## W3VS6Se2 (Imm2), neutral S-on-Se antisite, 24-atom cell, from the pure elements
DFT-LDA results
remark: doubtful: it includes the strain energy of another functional's geometry
formation enthalpy: -0.81 eV

## A15 SnTa₃, chromium substitutional on tin, 1 in 8
r2SCAN meta-GGA results
substitutional energy: 0.80 eV

## Ga₂Mn₂Sn(0001) (#164), 9.9 Å film
GGA-PBEsol results
average nearest-neighbor distance: 2.505 Å
film thickness (nucleus to nucleus): 8.672 Å
shortest interatomic distance d_min: 2.465 Å

## Ga4TiO8 (P-1), S substituting for O (next to 3 Ga), 1 in 16
HSE06 hybrid DFT results
calculated largest energy gap near the Fermi level: 3.854 eV
calculated energy separation between the highest filled and lowest empty states: 3.854 eV

## Co₆Si₆Ti(10-11) (#191), 3.6 Å film
r2SCAN meta-GGA results
density of states N(E) averaged over approximately E_F ± 0.2 eV: 0.570 states/eV per atom
spin polarisation near the Fermi level: -14.58 %
highest spin magnetic moment among all atomic sites: 1.694 Bohr magnetons

## BiCl₆MgRb (#149), neutral chlorine self-interstitial, 27-atom cell
GGA-PBEsol results
total spin magnetic moment of the cell: 1 Bohr magnetons
highest spin magnetic moment among all atomic sites: 0.413 Bohr magnetons

## Sc3Ni7P4 (C2/m)
HSE06 hybrid DFT results
density of states N(E) averaged over approximately E_F ± 0.4 eV: 0.409 states/eV per atom

## Ag₂Ca₃Pd₇ (#12), neutral silver self-interstitial, 36-atom cell, from the pure elements
GGA-PBEsol results
remark: doubtful: it relaxed to a cell whose proportions differ from the given one's by over 8%
formation enthalpy: 0.94 eV

## AuGaS₂(010) (#9), 8.4 Å film
HISS results
calculated minimum vertical band gap: 3.107 eV

## Al₂MgS₄ (#121)
r2SCAN meta-GGA results
hole effective mass (harmonic mean over directions): 1.166 m0
arithmetic mean of the Voigt and Reuss shear moduli: 23.95 GPa
Hill-averaged Young's modulus: 61.62 GPa
elastic modulus C11: 72.90 GPa
elastic modulus C12: 55.03 GPa
elastic modulus C13: 29.99 GPa

## Ni₂Sc₂Si(100) (#71), 3.9 Å film
GGA-PBEsol results
surface energy σ: 1.93 J m-2

## PPd₂(110) (#36), 7.9 Å film
rev-vdW-DF2 results
remark: doubtful: the cells may differ in a second way, such as a distortion that only some of them made, so their differences needn't come from the stated change
electron work function: 4.91 eV

## Al₉CaIr₂ (#191), copper substitutional on iridium, 25% Cu
r2SCAN meta-GGA results
density of states N(E) averaged over approximately E_F ± 0.4 eV: 0.243 states/eV per atom

## CoHf₂Ni₆ (#12)
HSE06 hybrid DFT results
calculated electronic band gap: 0.00 eV

## Cl₈Hg₂PdRb₂ (#12), sulfur substitutional on chlorine (1-fold site), 1 in 16
GGA-PBEsol results
total spin magnetic moment of the cell: 1 Bohr magnetons
highest spin magnetic moment among all atomic sites: 0.336 Bohr magnetons

## Hf3Zr2C2N3 (I4mm), neutral C vacancy (next to 5 Hf and 1 Zr), 50-atom cell, from the pure elements
r2SCAN+SOC results
remark: doubtful: it includes the strain energy of another functional's geometry
formation enthalpy: 1.96 eV

## AgCl₅K₄(100) (#79), 14.3 Å film
N12-SX results
calculated electronic band gap: 4.27 eV

## RuCoCu, (10-10) film, about 9 Å thick, with Ni for the outermost Cu
HSE06 hybrid DFT results
magnetization M: 1.18 Bohr magnetons per atom

## Ag₃AuIn₂Ni₆ (#156), neutral gold antisite on the indium site (13-fold site), 36-atom cell, from the pure elements
HSE06 hybrid DFT results
remark: doubtful: it includes the strain energy of another functional's geometry
formation enthalpy: 0.75 eV

## delafossite AgAlO₂ (#166), chromium substitutional on aluminum, 1 in 16
DD-r2SCANH results
calculated largest energy gap near the Fermi level: 3.200 eV
calculated energy separation between the highest filled and lowest empty states: 3.200 eV
total spin magnetic moment of the cell: 3 Bohr magnetons
highest spin magnetic moment among all atomic sites: 2.901 Bohr magnetons
experimental value: undoped AgAlO2 (3-layer polytype, R-3m): band gap 3.2 eV (powder, diffuse reflectance)

## Ag₄BiMg₄Sb₃ (#107)
GGA-PBEsol results
heat of formation: -0.20 eV/atom

## As₂CuLuZn (#156), neutral copper self-interstitial, 30-atom cell, from the pure elements
SevenNet-0 (machine-learned potential) results
formation enthalpy: 0.66 eV

## BFeSc₂Zn (#12)
GGA-PBEsol results
magnetization M: 0.05 Bohr magnetons per atom

## Br₄F₂Rb₂V(100) (#139), 11.2 Å film
HSE03 results
electron affinity: 5.14 eV